First-principles data

When monoclinic YWN₃ (C2/c, #15) is calculated with r2SCAN, the calculated minimum direct band gap is 2.86 eV. Experiment gives SrTa2O6 (orthorhombic, Pnma) a band gap of 4.4 eV. When SrTa2O6 (Pbam) is calculated with HSE06, the calculated minimum direct band gap is 5.20 eV. When trigonal LuYO₂(O₂) (P3m1, #156) is calculated with HSE06, the calculated minimum direct band gap is 4.97 eV. In experiments on Ag2CdGeS4 (Pmn21), the density is 4.8334 g/cm³ (orthorhombic, Pmn2_1, X-ray density). In experiments on Ag2CdGeS4 (orthorhombic, Pna2_1, Pna21), the band gap is 2.32 eV. In experiments on Ag2CdGeS4 (Pna21), the band gap is 2.32 eV (UV/vis/NIR diffuse reflectance). When wurtz-stannite Ag₂CdGeS₄ is calculated with HSE06+D3, the calculated minimum direct band gap is 1.87 eV, the calculated band gap with SOC is 1.86 eV, the ρ is 4.95 g/cc and the energy relative to the most stable decomposition products is -12 meV/atom. We ran HSE06 on rhombohedral Cs₂AgIn₃F₁₂ (R-3m, #166) and found that its calculated minimum direct band gap is 4.00 eV. When tetragonal Tl₂SnCl₄F₂ (I4/mmm, #139) is calculated with HSE06+D3, the calculated minimum direct band gap is 4.86 eV, the calculated band gap with SOC is 4.65 eV, the ρ is 4.86 g/cc and the energy relative to the most stable decomposition products is 31 meV/atom. We ran HSE06 on monoclinic AgCdGaTe₃ (Cm, #8) and found that its calculated minimum direct band gap is 0.75 eV and its calculated band gap with SOC is 0.60 eV. We ran HSE06 on orthorhombic MgScCrS₄ (Imma, #74) and found that its calculated minimum direct band gap is 2.67 eV. We ran HSE06 on Cu2Ga2TeS3 (C2) and found that its calculated minimum direct band gap is 1.77 eV. When trigonal AlGeSe₃ (P-31m, #162) is calculated with r2SCAN+D4, the calculated minimum direct band gap is 2.11 eV. In the lab, RhSbS (P213) shows a density of 7.79 g/cm³ (pyrite type, 298 K, ordered, X-ray density). When cubic RhSbS (P2₁3, #198) is calculated with HSE06, the calculated minimum direct band gap is 1.84 eV, the ρ is 7.78 g/cc and the energy relative to the most stable decomposition products is -134 meV/atom. We ran HSE06 on 1:2 ordered perovskite Ba₃ZnTa₂O₉ and found that its calculated minimum direct band gap is 5.17 eV.